Computed values

Calculations on LaNiO6At (P312) with HSE06 yield a computed electronic gap between occupied and empty levels of 1.304 eV.
Calculations on the (100) surface of LaPtGe3 (I4mm) (6.7 Å film) with HSE06 yield a computed energy gap of 0.00 eV.
Calculations on a two-dimensional crystal of LiZnCl3 (Cmc21) (layer count 3) with r2SCAN+D3(BJ) yield an electron band mass of 0.45 m_0.
With LDA, we obtain for ordered LaSe0.8S0.2 (I4/mmm) an average DOS within approximately ±0.2 eV of the Fermi level of 0.511 states/eV per atom.
Calculations on CsBF4 (Pnma) with HSE06 (remark: doubtful: it includes the strain energy of another functional's geometry) yield a ΔEf of -3.17 eV atom⁻¹. Experiment gives it a formation enthalpy of -1888 kJ/mol (298.15 K, National Bureau of Standards critical evaluation of thermochemical measurements).
Calculations on a (110) slab of Sc2Cu2Sn (Cmmm) (t_film = 3.9 Å) with r2SCAN+SOC (remark: doubtful) yield an average DOS within approximately ±0.2 eV of the Fermi level of 0.985 states/eV per atom.
With rVV10, we obtain for InSb3S6 (P21/m) a bulk modulus K of 24 GPa.
With PET-MAD-S 1.6+D3(BJ) (machine-learned potential), we obtain for KNa2YCl6 (R-3) a Debye temperature ΘD from the average sound velocity of 198.5 K.
Calculations on Sn2Ge2Se3Te (Pm) with rVV10 yield a computed widest gap in the density of states around EF of 0.613 eV and a computed electronic gap between occupied and empty levels of 0.613 eV.
Calculations on the (11-20) surface of Ag4CuIn (P3m1) (7.3 Å film) with r2SCAN yield a computed energy gap of 0.00 eV.
Calculations on neutral C_i in Ta2MoAlN2 (P4/nmm) (48-site supercell, all Δμ = 0 relative to the elemental phases) with HSE06 (remark: doubtful: it includes the strain energy of another functional's geometry) yield an E_f of 1.55 eV.
Calculations on neutral Ta_Mo (site 2 of 2) in TaNbMo2S8 (Pmm2) (calculated in a cell of 24 atoms) with HSE12 yield an average DOS within approximately ±0.4 eV of the Fermi level of 0.341 states/eV per atom.
Calculations on a (100) slab of Ni6SnTe2 (I4mm) (t_film = 7.5 Å) with PBEsol yield an electron work function of 4.55 eV.
Calculations on Sn substituting for Al in MnIr3Al2 (P4/mmm) (1 in 8) with PBEsol yield a substitutional energy of 2.42 eV.
With HISS, we obtain for Ti3Ga (Pm-3m) (remark: doubtful) a mean Fermi velocity ⟨vF⟩ of 3.526 10⁵ m/s.
With PBEsol, we obtain for Zn substituting for Al (next to 6 Al, 3 Ta and 3 Zr) in Zr3Ta3Al2C4 (P3m1) (1 in 6) an average DOS within approximately ±0.4 eV of the Fermi level of 0.342 states/eV per atom.